## NiCo2Si6 [P-3m1]
r²SCAN results
average DOS within approximately ±0.2 eV of the Fermi level: 0.209 states/eV per atom

## Al$_{2}$GaInP$_{4}$ [Pm], lead on the indium site, substituted fraction x = 1/4
LDA results
remark: doubtful: it includes the strain energy of another functional's geometry
substitution energy E$_{sub}$: 1.64 eV

## Br$_{3}$Sb [C2/m], 2D form, 1L nanosheet
optB88-vdW results
calculated E$_{gap}$: 2.51 eV

## CdSe$_{3}$Te$_{2}$Zn$_{4}$(11$\bar{2}$0) surface [R3m], 8.3 Å thick layer
optB88-vdW results
electron affinity: 3.66 eV

## Mo$_{2}$TaW [P2/m]
PET-OMat-S (machine-learned potential) results
arithmetic mean of the Voigt and Reuss shear moduli: 98.13 GPa
Hill-averaged Young's modulus: 260.2 GPa
Poisson's ratio ν$_{H}$ in the Hill approximation: 0.326

## Al$_{2}$NP [R3m], neutral nitrogen vacancy, periodic cell with 28 atoms
PBEsol results
remark: doubtful: the moment doesn't fit the electron count, so bands are partly filled on this k-mesh
total spin moment m$_{s}$ of the cell: 0.779 μB
maximum local spin moment: 0.031 μB

## Sb$_{2}$Se$_{3}$ [Pnma], 2D form, 1L nanosheet
LDA results
VBM depth below vacuum: 5.22 eV
observed: Sb2Se3 (orthorhombic, Pbnm setting, Pnma): ionisation energy = 5.13 eV ((100) face, XPS valence band edge and secondary electron cut-off)

## N$_{4}$Nb$_{2}$TiV [P$\bar{3}$m1], neutral vanadium vacancy, periodic cell with 32 atoms
PBEsol results
average DOS within approximately ±0.4 eV of the Fermi level: 0.519 states/eV per atom
degree of spin polarisation around E$_{F}$: 7.32 %
total spin moment m$_{s}$ of the cell: 2.308 μB
maximum local spin moment: 0.489 μB

## MoN$_{2}$W [P6$_{3}$/mmc], neutral antisite molybdenum on the tungsten sublattice, periodic cell with 32 atoms
PBEsol results
remark: doubtful: the average over energy may be far from the value at the Fermi level itself, and can even change the other way
average DOS within approximately ±0.4 eV of the Fermi level: 0.387 states/eV per atom

## As$_{2}$CdO$_{6}$(11$\bar{2}$0) surface [P$\bar{3}$1m], 7.3 Å thick layer
SevenNet-l3i5+D3(BJ) (machine-learned potential) results
γ$_{surf}$: 1.26 J m-2

## GeSb2Te4, Si substituting for Sb (site 2 of 2) in a sheet, 12.5% Si
optB88-vdW results
calculated largest gap near E$_{F}$: 0.539 eV
calculated occupied-unoccupied gap: 0.000 eV

## Hf$_{2}$Se$_{3}$Te$_{3}$Zr [Cm]
LDA results
average DOS within approximately ±0.4 eV of the Fermi level: 0.253 states/eV per atom